First-principles data

Calculations on monoclinic WMo$_{2}$Al$_{8}$ in C2/m, no. 12 with PET-MAD-S 1.6 (machine-learned potential) yield an arithmetic mean of the Voigt and Reuss shear moduli of 108.0 GPa, a Young's modulus (Voigt–Reuss–Hill average) of 259.8 GPa, a ν$_{VRH}$ of 0.202, an isotropic aggregate V$_{P}$ of 6.955 km s⁻¹, an isotropic aggregate V$_{S}$ of 4.250 km s⁻¹ and an elastic Debye temperature θ$_{D}$ of 567.4 K.
Calculations on L12 VRh$_{3}$ (biaxially strained by -0.8% in the (001) plane) with PET-MAD-S 1.6 (machine-learned potential) yield a volume of 13 A^3/atom. In the lab, unstrained VRh3 (Pm-3m) shows a volume of 13.55 Å³/atom (diffraction).
Calculations on AgCuIn2S4 in Fmm2 with HSEsol yield a calculated electronic band gap of 1.0 eV.
Calculations on Pb2Ag2Bi2Se3S3 in Pm with rev-vdW-DF2 yield a m$_{e}$* of 0.27 m₀.
With r²SCAN+rVV10, we obtain for tetragonal WRh$_{2}$ in I4/mmm, no. 139 (remark: doubtful: it includes the strain energy of another functional's geometry) a formation enthalpy of -0.1 eV per atom.
With DSH, we obtain for hexagonal CsY$_{2}$TlS$_{4}$ in P-6m2, no. 187 a calculated E$_{g}$ (direct) of 3.923 eV.
Calculations on orthorhombic Cu$_{2}$TlBSe$_{4}$ in Ama2, no. 40 with PET-OMat-S (machine-learned potential) yield an arithmetic mean of the Voigt and Reuss shear moduli of 23.20 GPa, a Young's modulus (Voigt–Reuss–Hill average) of 61.61 GPa, a ν$_{VRH}$ of 0.328, an isotropic aggregate V$_{P}$ of 3.790 km s⁻¹, an isotropic aggregate V$_{S}$ of 1.918 km s⁻¹ and an elastic Debye temperature θ$_{D}$ of 229.7 K.
Calculations on monoclinic BaZrSnO$_{5}$ in C2/c, no. 15 with MACE-MPA-0 (machine-learned potential) yield an arithmetic mean of the Voigt and Reuss shear moduli of 29.92 GPa, a Young's modulus (Voigt–Reuss–Hill average) of 80.31 GPa, a ν$_{VRH}$ of 0.342, an isotropic aggregate V$_{P}$ of 4.883 km s⁻¹, an isotropic aggregate V$_{S}$ of 2.391 km s⁻¹ and an elastic Debye temperature θ$_{D}$ of 311.3 K.
With DFT (r2SCAN), we obtain for tetragonal Zr$_{5}$Cu$_{2}$Zn in I4/mmm, no. 139 a formation enthalpy of -0.1 eV per atom.
With r²SCANh, we obtain for langasite-type Sr$_{3}$Fe$_{3}$Si$_{2}$SbO$_{14}$ (120° spin configuration) a calculated E$_{g}$ (direct) of 3.757 eV, a highest spin magnetic moment among all atomic sites of 3.811 μB and a total energy with respect to the ferromagnetically initialised state of -16.98 meV per Fe atom. Experimentally, Sr3Fe3Si2SbO14 (P321) has an ordered moment of 4.31 μB (for Fe, 1.8 K, neutron powder diffraction).
Calculations on orthorhombic ZnSnP$_{14}$ in Pnma, no. 62 (-1.5% [010] uniaxial strain) with hybrid DFT (HSE06) yield a calculated E$_{g}$ (direct) of 1.891 eV, a total energy per atom referenced to zero strain of 2.691 meV atom⁻¹ and a longitudinal stress in uniaxial tension (+) or compression (−) of -2.778 GPa. As measured, unstrained ZnSnP14 (Pnma) has a band gap of 1.6 eV.
With LDA (VWN), we obtain for hexagonal niobium(II) sulfide in P-6m2, no. 187 (+1.5% [1-100] uniaxial strain) an electronic density of states near the Fermi level (within about 0.2 eV) of 0.632 states/eV per atom and an average Fermi velocity of 5.540 10⁵ m/s.
With mBEEF, we obtain for Mn5SeTe4 in I-4m2 (spins ferromagnetic) a calculated electronic band gap of 0.3 eV.
With PET-MAD-S 1.6 (machine-learned potential), we obtain for trigonal dicopper tin trisulfide in P-3m1, no. 164 (remark: without LO-TO splitting) a highest Γ-point phonon frequency of 300 cm⁻¹.
With DFT (PBEsol), we obtain for orthorhombic HfZrMoTiO$_{8}$ in P222, no. 16 a highest spin magnetic moment among all atomic sites of 1.105 μB.
Calculations on naphthalene (C$_{10}$H$_{8}$) with r²SCAN+D4 (remark: doubtful: it includes the strain energy of another functional's geometry) yield a formation enthalpy of -0.1 eV per atom. In experiments on it, the formation enthalpy is 78.53 kJ/mol (298.15 K, combustion calorimetry).
With DFT (r2SCAN), we obtain for orthorhombic Hf$_{2}$W$_{2}$N$_{3}$ in Imm2, no. 44 (biaxially strained by -2% in the (010) plane) a lattice parameter a of 4.287 Å, a unit cell dimension b of 4.446 Å, a unit cell dimension c of 8.508 Å, a calculated density of 15.70 g cm⁻³, an avg. NN distance r$_{NN}$ of 2.130 Å and a shortest W–neighbor distance in the first coordination shell of 2.107 Å.
With DFT-LDA, we obtain for Zr4FePdP2 in Pm an electronic density of states near the Fermi level (within about 0.2 eV) of 0.881 states/eV per atom.
Calculations on orthorhombic InAlS$_{2}$Se in Cmc2$_{1}$, no. 36 (biaxially strained by -1.5% in the (010) plane) with r²SCAN+D3(BJ) yield a volume of 23 A^3/atom.
With DFT (r2SCAN), we obtain for rhombohedral AgIn$_{2}$H$_{7}$ in R-3m, no. 166 a formation enthalpy of 0.5 eV per atom.
Calculations on TaW4MoAs6 in P3m1 (+1.6% uniaxial strain along [0001]) with WC yield a calculated electronic band gap of 0.0 eV.
With DFT (PBEsol), we obtain for tetragonal iron monoboride in I4$_{1}$/amd, no. 141 (at p = 10 GPa) a lattice parameter a of 2.868 Å, a unit cell dimension c of 14.71 Å, a calculated density of 7.318 g cm⁻³, an avg. NN distance r$_{NN}$ of 1.936 Å and a mean distance between the iron site and the 7 closest atoms of 2.104 Å. Experiment gives FeB (Pnma) at ambient pressure a density of 6.75 g/cm³.
With DFT-LDA, we obtain for cubic TaNi$_{3}$ in Pm-3m, no. 221 an electronic density of states near the Fermi level (within about 0.2 eV) of 1.999 states/eV per atom and an average Fermi velocity of 1.388 10⁵ m/s.
Calculations on rhombohedral CaY$_{3}$Al$_{8}$ in R3m, no. 160 (biaxially strained by -1% in the (0001) plane) with DFT (r2SCAN) yield a volume of 20 A^3/atom.